According to SCAN+rVV10, ZnAs2 (P-3m1) has a volume of 18 Å³/atom. When ZnAs2 (P21/c) is measured, the volume is 23.29 Å³/atom (diffraction).

At the DFT (PBEsol) level, Ga3Al2P2Sb3 (I-4m2) shows a volume of 25 Å³/atom.

According to DFT (PBEsol), Pt7Cu (Fm-3m) has a volume of 15 Å³/atom. When Pt7Cu (Fm-3m) is measured, the volume is 14.77 Å³/atom (diffraction).

According to r2SCAN meta-GGA, Zr4AsSe5 (C2/m) has a volume of 24 Å³/atom.

At the r2SCAN meta-GGA level, cubic CuZn3O4 (P-43m) shows a volume of 12 Å³/atom.

According to EAM (force field), orthorhombic Pt5Co2Fe (Cmmm) has a volume of 13 Å³/atom.

At the r2SCAN meta-GGA level, trigonal AlGa4InN6 (P3) (-1% uniaxial strain along [0001]) shows a volume of 12 Å³/atom.

At the HSEsol level, PdTe (F-43m) shows a volume of 26 Å³/atom. In the lab, PdTe (P63/mmc) shows a volume of 21.17 Å³/atom (diffraction).

At the r2SCAN meta-GGA level, rhombohedral GaBPAs (R3m) (+2.4% biaxial strain in the (0001) plane) shows a volume of 18 Å³/atom.

At the r2SCAN+rVV10 level, trigonal Mn2SeTe (P3m1) (remark: not the ground state) shows a volume of 29 Å³/atom.

According to DFT (PBEsol), brannerite-type V2ZnO6 (-1% uniaxial strain along [001]) has a volume of 11 Å³/atom. In experiments on unstrained V2ZnO6 (C2), the volume is 11.07 Å³/atom (diffraction).

According to r2SCAN meta-GGA, TiBi (P63/mmc) (started as NiAs type) has a volume of 24 Å³/atom.

According to DFT-LDA, W3CrO12 (I4mm) has a volume of 13 Å³/atom.

According to HSE06 hybrid DFT, rhombohedral Y2C3N6 (R-3c) (+1.2% biaxial strain in the (0001) plane) has a volume of 17 Å³/atom.

At the PET-OMat-S (machine-learned potential) level, VNi7 (Fm-3m) shows a volume of 11 Å³/atom.

According to HSE06+D3(BJ), triclinic C4H8N10O8 (P-1) (at 3 GPa) (remark: doubtful: the cell isn't fully relaxed) has a volume of 9 Å³/atom. When C4H8N10O8 (P-1) at ambient pressure is measured, the volume is 9.79 Å³/atom (296 K, diffraction).

According to SCAN+rVV10, cubic AlFeOsTi (F-43m) has a volume of 13 Å³/atom.

According to HSE12, orthorhombic Al6CuRh5 (Cmmm) has a volume of 13 Å³/atom.

According to DFT (PBEsol), tetragonal Zn2AuCaGe (I4mm) has a volume of 19 Å³/atom.

At the HSE06 hybrid DFT level, tetragonal PbMn4Sc4Si3 (I4mm) (spins alternating (110) planes) shows a volume of 19 Å³/atom.

According to HSE06 hybrid DFT, triclinic Co2Gd2B3C (P1) has a volume of 14 Å³/atom.

According to PET-OMat-S (machine-learned potential), rhombohedral Ru4VSc3 (R-3m) (+1.5% biaxial strain in the (0001) plane) has a volume of 16 Å³/atom.

According to DFT (PBEsol), orthorhombic TlU2Se6 (Immm) has a volume of 25 Å³/atom. Experimentally, it has a volume of 26.97 Å³/atom (100 K, diffraction).

At the DFT (PBEsol) level, monoclinic BiLuH2O2S2 (Pm) shows a volume of 16 Å³/atom.

At the r2SCAN+rVV10 level, tetragonal Pt3RuSr2Si4 (P-4m2) shows a volume of 18 Å³/atom.

According to PET-OMat-S (machine-learned potential), Cs2Li4UO6 (P-3m1) has a volume of 15 Å³/atom.

At the DFT (PBEsol) level, rhombohedral LuKS2 (R-3m) shows a volume of 24 Å³/atom. As measured, it has a volume of 24.61 Å³/atom (301 K, diffraction).

According to r2SCAN+rVV10, W2CrTe4Se2 (P3m1) (no spin) has a volume of 24 Å³/atom.

At the rVV10 level, rhombohedral TaZr3Se8 (R-3m) shows a volume of 26 Å³/atom.

At the r2SCAN+rVV10+SOC level, monoclinic Si4H8N2S2 (C2/c) shows a volume of 14 Å³/atom.

According to SevenNet-0 (machine-learned potential), tetragonal CuEuAs (P4/nmm) has a volume of 21 Å³/atom.

At the DFT (PBEsol) level, monoclinic Co6Pt2Fe (C2/m) shows a volume of 12 Å³/atom.